| crystal | space group | system | theory | remark | result | experimental value |
|---|---|---|---|---|---|---|
| sodium thioantimonite | R3c, #161 | at 2 GPa | HSE06@PBE | - | calculated band gap 3.17 eV | - |
| alpha-LiAlO2 | R-3m | +2% biaxial strain in the (0001) plane, other dimensions held | PBE+D3(BJ) | - | lowest optical phonon at the zone centre (negative if imaginary) 237.0 cm⁻¹ | - |
| ordered SnS1.4Se0.6 | P3m1, #156 | - | PBE+D3(BJ) | - | formation energy -0.48 eV per atom | - |
| niobium | - | - | DFT-LDA | - | density of states within about 0.2 eV of the Fermi level 1.465 states/eV per atom; mean Fermi velocity 5.792 10⁵ m/s | - |
| ordered Mg2Ge0.5Si0.5O4 | P3m1, #156 | - | GGA-PBEsol | - | volume 10.7 Å³ per atom | - |
| bcc Fe | Im-3m | +2.25% uniaxial strain along [110], other dimensions held | SCAN | - | magnetic moment 2.56 μB per atom | unstrained Fe (Im-3m): saturation moment per atom 2.18 μB (mean moment per iron atom) |
| InGa6Sb7 | Imm2 | -0.75% uniaxial strain along [010] | GGA-PBEsol | - | energy relative to the unstrained cell 0.440 meV/atom; uniaxial stress, positive in tension -0.581 GPa | - |
| lithium indium oxide | P4_12_12, #92 | - | SevenNet-0+D3(BJ) (machine-learned potential) | - | formation energy -1.76 eV per atom | - |
| Hf1 O6 V2 | C222, #21 | spins ferromagnetic | GGA-PBE | - | volume 20.7 Å³ per atom | - |
| Fe2 Mn1 Ni5 Pt4 | Pmmm, #47 | +2% uniaxial strain along [100], other dimensions held | GGA-PBEsol | - | density of states within about 0.4 eV of the Fermi level 0.882 states/eV per atom; spin polarisation near the Fermi level -33.29 %; largest spin moment on one atom 3.448 μB; energy relative to the unstrained cell 4.715 meV/atom; uniaxial stress, positive in tension 6.048 GPa | - |
| beta-MgPd3 | - | - | GGA-PBE | - | volume 15.9 Å³ per atom | - |
| Br2 F1 Li1 | P4/mmm, #123 | - | revTPSS | doubtful | lowest optical phonon at the zone centre (negative if imaginary) -763.6 cm⁻¹ | - |
| Ca2FeTaO6 | P4/mmm | - | LAK | - | density of states within about 0.2 eV of the Fermi level 0.075 states/eV per atom; spin polarisation near the Fermi level -49.79 %; largest spin moment on one atom 4.152 μB | - |
| ε-Au3In | - | +2.4% uniaxial strain along [100] | GGA-PBE | - | calculated band gap 0.00 eV | - |
| Co1 Cs1 F4 Li1 | P4/mmm, #123 | at 3 GPa | r²SCAN | - | change in volume -6.524 % | - |
| AuAg2In2 | Aea2 | - | PET-OMAD-S (machine-learned potential) | - | volume 20.6 Å³ per atom | - |
| bcc tantalum | - | at 2 GPa | EAM (force field) | - | shear modulus (Hill average) 68.33 GPa; Young's modulus (Hill average) 184.1 GPa; elastic constant C11 266.1 GPa; elastic constant C12 168.6 GPa; elastic constant C44 85.67 GPa; Poisson's ratio (Hill average) 0.347 | Ta (Im-3m): C44 82.5 GPa (at 25 °C, by ultrasonic pulse superposition, on a single crystal); Ta (Im-3m) at ambient pressure: shear modulus 70 GPa, Young's modulus 186 GPa (bulk), Poisson's ratio 0.35 (annealed); Ta (bcc, Im-3m) at ambient pressure: C11 261 GPa, C12 154.5 GPa (298 K) |
| O5 V1 W1 | I4mm, #107 | at 5 GPa | r²SCAN | - | change in volume -3.404 % | - |
| C1 Nb1 Ta1 | P3m1, #156 | - | SevenNet-l3i5 (machine-learned potential) | - | lowest optical phonon at the zone centre (negative if imaginary) 148.5 cm⁻¹ | - |
| wurtzite aluminum antimonide | P6_3mc, #186 | -1.5% biaxial strain in the (0001) plane | MACE-MPA-0+D3(BJ) (machine-learned potential) | - | energy relative to the unstrained cell 4.701 meV/atom; mean in-plane stress, positive in tension -1.765 GPa | - |
| H5 Mn4 | P-42m, #111 | on the lattice of Ti4H5 | GGA-PBE | - | mean distance to the nearest neighbour 1.883 Å; mean distance from the Mn site to its 5 nearest neighbours 1.885 Å | - |
| ordered Cd2Bi3I0.5Cl0.5 | C2, #5 | - | HSE | - | calculated band gap 0.79 eV | - |
| Ag3 Co1 | Imm2, #44 | - | WC | - | magnetic moment 0.43 μB per atom | - |
| La2YAlO6 | Pm | - | GGA-PBE | without LO-TO splitting | highest zone-center phonon 691 cm⁻¹ | - |